Simulation summary

[PBE+D3(BJ)] CdMoO6Te in P-421m, No. 113, +1% equibiaxial strain in (001): lowest optical phonon at the zone centre (negative if imaginary) = 46.63 cm⁻¹
[r2SCAN] NbO6Pb2Sc in Pmm2, No. 25, -4.5% equibiaxial strain in (010): hole mass (harmonic mean over directions) = 0.504 m_e
[LDA] Hg6SSe4Te in P3m1, No. 156 (remark: doubtful: it includes the strain energy of another functional's geometry): energy of formation = -0.2 eV/atom
[PW91] Al5InAs6 in Cm (remark: doubtful: it includes the strain energy of another functional's geometry): energy of formation = -0.5 eV/atom
[PBE] Br3Cl3K2Te in R3m, No. 160: lowest optical phonon at the zone centre (negative if imaginary) = -42.78 cm⁻¹
[HSE06@PBE] CdI2, sheet: computed band gap = 3.4 eV
[r2SCAN] B2 ruthenium aluminide: lattice constant a = 2.982 Å, density = 8.019 g/cm³, mean distance to the nearest neighbour = 2.582 Å, shortest distance from Ru to its first shell of neighbours = 2.582 Å, longest distance from Ru to its first shell of neighbours = 2.582 Å; vs experimental value: a = 2.992 Å (diffraction), density = 7.87 g/cm³ (CsCl type (B2), theoretical density)
[r2SCAN] Ge2InS5Sb, isolated sheet, +3.6% in-plane biaxial strain (remark: doubtful): ionization energy = 5.9 eV
[PBEsol] KCrO2 (potassium chromite) in C2/m, No. 12, -2% equibiaxial strain in (100): longest distance from O to its first shell of neighbours = 2.021 Å, strain normal to the (100) plane = 1.709 %
[AM05] Co2Mn2N in P4/mmm, No. 123, +2% equibiaxial strain in (110): density of states within about 0.2 eV of the Fermi level = 1.194 states/eV per atom, spin polarisation near the Fermi level = -22.24 %, largest spin moment on one atom = 2.047 μB
[PBE0@PBE] K2Zn3P2I2 in Ima2, on the lattice of K2Zn3P2Br2: computed smallest direct gap = 3.839 eV
[PBE] A-type praseodymium(III) oxide in P-3m1, No. 164, +2% equibiaxial strain in (10-10): volume = 16 Å³/atom; vs experimental value: unstrained Pr2O3 (P321): volume = 15.40 Å³/atom (diffraction)
[PBE] NSW4 in I-4m2, No. 119: density of states within about 0.2 eV of the Fermi level = 0.842 states/eV per atom
[PBE] β-Ge3N4 in P63/m: volume = 13 Å³/atom
[LDA] Fe2Ni2Pt in R-3m, No. 166 (remark: doubtful: it includes the strain energy of another functional's geometry): energy of formation = 0.0 eV/atom
[PBEsol] CdZnO2 in P3m1 (remark: doubtful): elastic constant C44 = 17.69 GPa, Poisson's ratio (Hill average) = 0.405, longitudinal speed of sound in a polycrystal = 4.874 km/s, transverse speed of sound in a polycrystal = 1.952 km/s, elastic Debye temperature = 273.9 K
[PBE] L12 FeNi3, -1.2% equibiaxial strain in (001): density of states within about 0.2 eV of the Fermi level = 0.729 states/eV per atom, mean Fermi velocity = 3.295 10⁵ m/s, spin polarisation near the Fermi level = -59.27 %, largest spin moment on one atom = 2.849 μB; vs experimental value: unstrained Fe0.25Ni0.75 (Pm-3m): ordered moment = 3.1 μB (single crystal, for Fe, 300 K, atomically ordered, neutron scattering)
[SevenNet-0 (machine-learned potential)] C2HfSi in P3m1, No. 156: elastic constant C44 = 37.24 GPa, Poisson's ratio (Hill average) = 0.363, longitudinal speed of sound in a polycrystal = 6.211 km/s, transverse speed of sound in a polycrystal = 2.884 km/s, elastic Debye temperature = 410.9 K
[PBE] O6PbSnZr2 in P4/mmm, No. 123: density = 6.868 g/cm³, mean distance to the nearest neighbour = 2.261 Å, lattice constant a = 4.180 Å, lattice constant c = 8.361 Å, mean distance from the Sn site to its 12 nearest neighbours = 2.951 Å
[HSEsol] GeSe (germanium selenide), isolated sheet, +2% in-plane biaxial strain: computed smallest direct gap = 1.418 eV
[r²SCAN+rVV10] Bi3GeScSe7 in P3m1, No. 156, shear strain of +1.8% between the [0001] and [11-20] directions: energy relative to the unstrained cell = 0.451 meV/atom, shear stress = 0.302 GPa
[r2SCAN] GeSc2Se2Te2 in I-4m2, -1.6% biaxial strain in the (001) plane: computed band gap = 0.2 eV
[PBEsol] rock-salt niobium carbide: elastic constant C44 = 175.5 GPa, Poisson's ratio (Hill average) = 0.226, longitudinal speed of sound in a polycrystal = 8.824 km/s, transverse speed of sound in a polycrystal = 5.248 km/s, elastic Debye temperature = 773.6 K; vs experimental value: C44 = 150 GPa (rock salt, single crystal), Poisson's ratio = 0.22 (298 K), Debye temperature = 761 K (calorimetric, per gram-atom of alloy, low-temperature heat capacity)
[rev-vdW-DF2] bulk Janus 3R-MoSSe, +1% strain applied along the [11-20] axis: volume = 19 Å³/atom
[PBEsol] GaAl2BAs4 in P3m1: energy of formation = -0.1 eV/atom
[r2SCAN] InGaSe3 in P63/mmc: volume = 25 Å³/atom
[PBE+D3(BJ)] TeCrO6 in Pm, on the lattice of WCrO6: computed smallest direct gap = 0.894 eV
[PBE] Mo2P (dimolybdenum phosphide) in I41/amd, No. 141: energy of formation = 0.2 eV/atom
[vdW-DF2] Cr2F5 (chromium(II,III) fluoride) in C2/c, No. 15, spin polarization neglected: energy relative to the ferromagnetic start = 1909 meV per Cr atom
[PBE] BiGaNi6 in Pmm2, No. 25, +1.5% equibiaxial strain in (010): energy relative to the unstrained cell = 3.743 meV/atom, mean in-plane stress, positive in tension = 3.351 GPa
[r2SCAN] rhombohedral AlBiO3 in R3c, No. 161: lattice constant a = 5.369 Å, lattice constant c = 13.33 Å, density = 8.503 g/cm³, mean distance to the nearest neighbour = 1.961 Å; vs experimental value: a = 5.375, c = 13.391 Å (powder), density = 8.201 g/cm³ (perovskite, from unit-cell volume)
[PBE] ordered Ge1.5Si1.5N4 in Pm, No. 6, +2.4% equibiaxial strain in (100): computed smallest direct gap = 2.797 eV